First-principles data

CuOPPa [P4/nmm, No. 129] by DFT-r2SCAN -> average partial charge on protactinium by Bader partitioning 2.30 e, average partial charge on copper by Bader partitioning 0.19 e, average partial charge on phosphorus by Bader partitioning -1.18 e, average partial charge on oxygen by Bader partitioning -1.31 e
BiLiSe4Sn2 [P2/m, No. 10] by r²SCAN+rVV10 -> plasma energy ħω_p 0.67 eV, Fermi-surface rms average of vF 3.79 ×10⁵ m/s, bulk resistivity × electron mean free path 514 ×10⁻¹⁶ Ω m², lowest Drude plasma frequency 0.54 eV, largest principal plasma frequency 0.77 eV, electrical resistivity times electron mean free path (ρ·λ) for transport along the best axis 434 ×10⁻¹⁶ Ω m²
AgAu4 [C2/m, No. 12] by DFT-r2SCAN -> average Bader volume of Ag 15.5 Å3, average Bader volume of Au 18.0 Å3
Mn2NbTi [P4/mmm, No. 123] by DFT-r2SCAN -> local magnetic moment on Ti -0.45 μB, local magnetic moment on Nb -0.34 μB, local magnetic moment on Mn 0.86 μB
InMg3Sn4Sr2 [P-4m2, No. 115] by DFT-r2SCAN -> volume-normalized absorption cross section of a small nanosphere in water (400–700 nm) 10 μm²/μm³, volume-normalized absorption cross section of a small nanosphere in water (700–1350 nm) 6.4 μm²/μm³
RbGaSnTe3 [Cmcm] by r²SCAN+rVV10 -> average partial charge on rubidium by Bader partitioning 0.79 e, average partial charge on gallium by Bader partitioning 0.63 e, average partial charge on tin by Bader partitioning 0.75 e, average partial charge on tellurium by Bader partitioning -0.72 e
CuFeNNi2 [P4/mmm, No. 123] by DFT-r2SCAN -> plasma energy ħω_p 2.23 eV, Fermi-surface rms average of vF 1.91 ×10⁵ m/s, bulk resistivity × electron mean free path 21.4 ×10⁻¹⁶ Ω m², lowest Drude plasma frequency 1.79 eV, largest principal plasma frequency 2.43 eV, electrical resistivity times electron mean free path (ρ·λ) for transport along the best axis 18.4 ×10⁻¹⁶ Ω m²
Sc3SnZn2 [Cmmm, No. 65] by DFT-r2SCAN -> computed band gap 0.00 eV
CoPd5Se [P4/mmm, No. 123] by DFT-r2SCAN -> highest spin moment in any atom-centred sphere 2.47 μB
InOCl [Pmmn] by r²SCAN+rVV10 -> bulk modulus divided by modulus of rigidity 1.54, longitudinal wave speed cL 3.84 km/s, transverse wave speed cT 2.27 km/s, mean sound speed 2.51 km/s, Debye temperature TD 278 K, theoretical minimum κL 0.65 W m⁻¹ K⁻¹
chalcopyrite CuGaS2 by DFT-r2SCAN -> electron effective mass mn* (density of states) 0.18 mₑ, effective density of states in the conduction band at room temperature 1.9e+18 cm⁻³, splitting between the lowest and second-lowest conduction bands 1.03 eV, hole mass 0.91 mₑ, effective hole mass for density of states calculations 0.94 mₑ, effective DOS Nv (T = 300 K) 2.3e+19 cm⁻³ [measured: hole mass = 0.69 m_e (single crystal, Hall-effect analysis)]
MoNbTaV [Imm2, No. 44] by DFT-r2SCAN (remark: metallic, and in good metals electrons carry most of the heat) -> bulk modulus divided by modulus of rigidity 3.59, longitudinal wave speed cL 4.94 km/s, transverse wave speed cT 2.23 km/s, mean sound speed 2.51 km/s, Debye temperature TD 295 K, theoretical minimum κL 0.81 W m⁻¹ K⁻¹
C10H11N3O [Cc] by r²SCAN+rVV10 -> energy separation between the two highest valence bands 0.05 eV
Ag5SbS4 [Cmc21] by DFT-r2SCAN -> occupied S 3p band centre relative to the VBM -3.27 eV
Ag7Ba2In [P-4m2, No. 115] by DFT-r2SCAN -> CIELAB lightness L* 86, a* 1, CIELAB b* (+ yellow, − blue) 0.00, CIELAB chroma C* 1
B2K3O6Sm [Pnma, No. 62] by DFT-r2SCAN (remark: 4f levels left out) -> computed band gap 4.12 eV